Calculated properties

HISS gives potassium manganese trichloride (space group Pm$\bar{3}$m, #221) (-2% biaxial strain in the (111) plane) a calculated band gap of 6.34 eV.

rev-vdW-DF2 predicts that Sb$_{2}$CrO$_{2}$S$_{3}$ (space group I4/mmm, #139) (spins ferromagnetic) has a calculated band gap of 0.00 eV.

LDA+U predicts that MnZrO$_{3}$ (space group R3c, #161) (+1.5% biaxial strain in the (0001) plane) has a calculated band gap of 2.90 eV.

PBEsol gives Ni3In (space group P63/mmc) (spins alternating (0001) planes) a calculated band gap of 0.00 eV. When Ni3In (P63/mmc) is measured, the band gap is 0 eV (a metal, no gap).

rMS-RPBEl gives hafnium digermanide (space group Cmcm, #63) a calculated band gap of 0.00 eV. As measured, it has a band gap of 0 eV (a metal, no gap).

LDA+SOC predicts that Ru2GeSi (space group P21) (+1.2% biaxial strain in the (010) plane) has a calculated band gap of 0.00 eV. As measured, unstrained RuSi0.5Ge0.5 (alloy, P213) has a band gap of 0.2 eV (electrical transport).

HSE06 gives BeAs$_{2}$ (space group C2/c, #15) (at 16 GPa) a calculated band gap of 0.87 eV.

optB88-vdW predicts that Mg$_{2}$Zn$_{3}$S$_{2}$Se$_{3}$ (space group Imm2, #44) (+2% biaxial strain in the (010) plane) has a calculated band gap of 1.61 eV.